{"formula": "sodium barium phosphide (NaBaP)", "sg": "P4/nmm", "xc": "DFT-r2SCAN", "directionally averaged lattice thermal conductivity κL at 300 K [W/m-K]": 2.152, "basal-plane (⊥ c) lattice thermal conductivity at T = 300 K [W/m-K]": 2.369, "lattice thermal conductivity κL along c at 300 K [W/m-K]": 1.717, "orientation-averaged phonon thermal conductivity at 300 K for isotopically pure material [W/m-K]": 2.157}
{"formula": "InGaS3", "sg": "Cmc21", "case": "-3% uniaxial strain along [100]", "xc": "rVV10", "mean atomic volume [Å^3/atom]": 23}
{"formula": "Ba2 O7 Sb2", "sg": "Imma", "xc": "SevenNet-l3i5 (machine-learned potential)", "mean atomic volume [Å^3/atom]": 15}
{"formula": "GaAlO3", "sg": "Cm", "xc": "DFT-r2SCAN", "mean atomic volume [Å^3/atom]": 13}
{"formula": "titanium aluminum silicide (TiAl2Si)", "sg": "I4/mmm", "case": "on the lattice of ZrAl2Si", "xc": "DFT-r2SCAN", "D(E) averaged from about 0.2 eV below to about 0.2 eV above EF [states/eV per atom]": 0.465, "⟨vF⟩ [10⁵ m/s]": 4.110, "directionally averaged bare plasma frequency [eV]": 3.788, "bare in-plane plasma frequency ωp,ab [eV]": 3.597, "intraband plasma frequency ωp (E ∥ c) [eV]": 4.143, "orientationally averaged ρλ figure of merit [10⁻¹⁶ Ω m²]": 15.21}
{"formula": "Nb-Au compound NbAu2", "sg": "Immm", "xc": "DFT-PBEsol", "lowest zone-centre optic mode frequency (negative when imaginary) [cm⁻¹]": 85.94}
{"formula": "Ga2AlNP2", "sg": "P3m1", "xc": "PET-OMAD-S+D3(BJ) (machine-learned potential)", "ΔHf [eV per atom]": -0.4}
{"formula": "ordered Mg0.25Cd0.75Se0.25Te0.75", "sg": "R3m", "case": "+2.4% shear strain between [11-20] and [0001]", "xc": "DFT-HSE06", "theoretical band gap [eV]": 1.6}
{"formula": "Bi1 In4 P3", "sg": "P-43m", "xc": "DFT-r2SCAN", "mass density [g cm⁻³]": 5.523, "mean NN distance [angstrom]": 2.626, "unit cell dimension a [angstrom]": 6.117, "⟨dNN⟩ (P site, 4-fold coordination) [angstrom]": 2.601}
{"formula": "Ir-Ni-Au compound Ir2NiAu2", "sg": "R-3m", "xc": "DFT-HSE06", "D(E) averaged from about 0.2 eV below to about 0.2 eV above EF [states/eV per atom]": 0.481, "spin polarisation of the electronic states near the Fermi level [%]": -7.86, "highest spin magnetic moment among all atomic sites [Bohr magnetons]": 1.221}
{"formula": "ordered Bi2Te1.5S1.5", "sg": "Pmn21", "expt.": "Bi2Te1.5S1.5 (alloy, R-3m): band gap = 0.2 eV (ARPES at 10-80 K)", "xc": "DSH", "theoretical band gap [eV]": 1.2}
{"formula": "Cr-Cu compound CrCu3", "sg": "Pm-3m", "xc": "optB88-vdW+SOC", "remark": "not the ground state", "D(E) averaged from about 0.2 eV below to about 0.2 eV above EF [states/eV per atom]": 0.588, "highest spin magnetic moment among all atomic sites [Bohr magnetons]": 3.409, "magnitude of the largest atomic orbital magnetic moment [Bohr magnetons]": 0.016}
{"formula": "hafnium titanium indium boride (HfTi2InB)", "sg": "P4/mmm", "xc": "RPA@r²SCAN", "ΔHf [eV per atom]": -0.4}
{"formula": "As1 F6 K1", "sg": "R-3", "case": "-3% uniaxial strain along [0001]", "expt.": "unstrained As1 F6 K1 (R-3): a = 7.348, c = 7.274 Å (291 K, diffraction)", "xc": "DFT-r2SCAN", "unit cell dimension a [angstrom]": 7.346, "c lattice constant [angstrom]": 6.954, "mass density [g cm⁻³]": 3.495, "mean NN distance [angstrom]": 1.877, "minimum distance from F to its nearest neighbors [angstrom]": 1.740, "longest F–neighbour distance in the first coordination sphere [angstrom]": 1.740}
{"formula": "Nb-Mo-In compound Nb2MoIn9", "sg": "Fmmm", "xc": "PET-OMat-S (machine-learned potential)", "compression modulus [GPa]": 83}
{"formula": "CuAg7P4", "sg": "P-43m", "xc": "DFT-PBEsol", "compression modulus [GPa]": 105}
{"formula": "Be2CdZn2Te5", "sg": "R3m", "xc": "DD-r²SCANH", "theoretical band gap [eV]": 2.7}
{"formula": "gallium tin oxide (GaSnO3)", "sg": "P-31m", "xc": "DFT-HSE06", "theoretical lowest direct bandgap [eV]": 2.666, "hole effective mass mh* harmonically averaged over directions [mₑ]": 0.703}
{"formula": "ordered CuInS0.5Te1.5", "sg": "C2", "xc": "DFT-HSE06", "theoretical lowest direct bandgap [eV]": 1.016, "hole effective mass mh* harmonically averaged over directions [mₑ]": 0.246}
{"formula": "Al2 Ge1 N4 Zn1", "sg": "Pm", "xc": "DFT-PBEsol", "remark": "without LO-TO splitting", "highest Γ-point phonon frequency [cm⁻¹]": 798}
{"formula": "ordered Sr0.5Ca0.5AgP", "sg": "P-3m1", "xc": "DFT-r2SCAN", "hole effective mass mh* harmonically averaged over directions [mₑ]": 0.107}
{"formula": "titanium nitride (Ti2N)", "sg": "P-31m", "expt.": "Ti2N (P42/mnm): formation enthalpy = -397.4 kJ/mol (handbook value quoted as experimental)", "xc": "DFT-PBEsol", "ΔHf [eV per atom]": -1.4}
{"formula": "vanadium hafnium niobium carbide (VHf2NbC4)", "sg": "Cmmm", "xc": "DFT-r2SCAN", "mass density [g cm⁻³]": 10.07, "mean NN distance [angstrom]": 2.223, "unit cell dimension a [angstrom]": 6.354, "cell parameter along the b axis [angstrom]": 8.938, "c lattice constant [angstrom]": 3.186, "⟨dNN⟩ (Hf site, 6-fold coordination) [angstrom]": 2.245}
{"formula": "YAg2In", "sg": "Fm-3m", "xc": "LDA (VWN)", "D(E) averaged from about 0.2 eV below to about 0.2 eV above EF [states/eV per atom]": 0.364, "⟨vF⟩ [10⁵ m/s]": 7.250}
{"formula": "Al7 As1 N2 P4", "sg": "R3m", "xc": "PET-OMat-S (machine-learned potential)", "mean atomic volume [Å^3/atom]": 18}
{"formula": "SrCaZnAs2", "sg": "Cmc21", "xc": "OFR2", "remark": "doubtful: it includes the strain energy of another functional's geometry", "ΔHf [eV per atom]": -1.1}
{"formula": "ThOF2", "sg": "Pmmn", "xc": "DFT-HSE06", "theoretical band gap [eV]": 6.5}
{"formula": "Ru4GeSi3", "sg": "R3", "case": "at 8 GPa", "xc": "optB86b-vdW", "mean atomic volume [Å^3/atom]": 13}
{"formula": "CoNiAgIr", "sg": "Pmm2", "case": "+1% uniaxial strain along [010]", "xc": "DFT (LDA)", "theoretical band gap [eV]": 0.0}
{"formula": "ordered Sn0.25Ge0.25Si0.5O2", "sg": "Cmm2", "xc": "DFT-HSE06", "theoretical lowest direct bandgap [eV]": 4.649, "hole effective mass mh* harmonically averaged over directions [mₑ]": 1.364, "Voigt–Reuss–Hill shear modulus [GPa]": 160.9, "Hill-averaged Young's modulus [GPa]": 401.3, "Poisson's ratio νH in the Hill approximation": 0.247, "longitudinal sound velocity vl (polycrystalline) [km s⁻¹]": 9.173}
{"formula": "wadsleyite (Mg2SiO4)", "sg": "Imma", "expt.": "Mg2SiO4 (Fd-3m): highest zone-centre phonon = 834 cm⁻¹ (Raman)", "xc": "DFT-HSE06", "remark": "without LO-TO splitting", "highest Γ-point phonon frequency [cm⁻¹]": 951}
{"formula": "Hf-Sn compound Hf2Sn", "sg": "I4/mmm", "xc": "PET-OMat-S (machine-learned potential)", "lowest zone-centre optic mode frequency (negative when imaginary) [cm⁻¹]": 136.1}